First-principles data

[r2SCAN+rVV10] Ba2IrNiO6 (space group No. 225), ε_biax = +3% in the (001) plane, all other strains zero: net magnetic moment = 0.50 μB per atom
[DFT-r2SCAN] Mn3Pt (space group No. 194), at the lattice parameters of Mn3Pb: lowest optical phonon at the zone centre (negative if imaginary) = -62.79 cm⁻¹
[rVV10] Br6Na2Th (space group No. 162): bulk modulus = 14 GPa
[DFT-PBEsol] HfPdSi (space group No. 62): bulk modulus = 186 GPa
[MACE-MPA-0 (machine-learned potential)] Ag2Cu2TiTe4 (space group I-42m): formation energy = -0.31 eV per atom
[optB88-vdW] Co2GeNi2Si (space group No. 99), at the lattice parameters of Pd2Ni2GeSi: net magnetic moment = 0.24 μB per atom
[EAM (force field)] Al5PtTi2 (space group No. 65): lowest optical phonon at the zone centre (negative if imaginary) = 72.02 cm⁻¹
[rMS-RPBEl] hexagonal mercury(II) oxide, +1.6% uniaxial strain parallel to [0001]: computed band gap = 1.73 eV [experiment: unstrained HgO (Pnma): band gap = 1.9 eV (powder)]
[SevenNet-l3i5 (machine-learned potential)] double perovskite cesium silver antimony bromide (space group No. 225): formation energy = -1.18 eV per atom
[PET-OMAD-S (machine-learned potential)] AlBaGa3 (space group No. 107) (remark: without LO-TO splitting): highest zone-center phonon frequency = 266 cm⁻¹
[DFT-PBEsol] InSe (indium monoselenide) (space group No. 58) (remark: doubtful: it relaxed to a cell whose proportions differ from the given one's by over 8%): computed band gap = 0.24 eV [experiment: InSe (R3m): band gap = 1.22 eV (modulated reflectance at room temperature)]
[DFT-r2SCAN] BeCdHgO3 (space group No. 44): formation energy = -1.27 eV per atom